| formula | symmetry | case | observed | method | calculated band gap [eV] |
|---|---|---|---|---|---|
| (010) YScO$_4$ surface | Cm, monoclinic | 3.5 Å thick layer | - | DFT-r2SCAN | 3.35 |
| VIr8Ni2 | C2/m | (100) surface, 6.5 Å film | - | DFT-HSE06 | 0.00 |
| Ti2Si | I4/mcm | - | - | HSE12 | 0.00 |
| orthorhombic lanthanum titanium trioxide | - | - | band gap = 0.1 eV (300 K, optical conductivity) | HISS | 0.00 |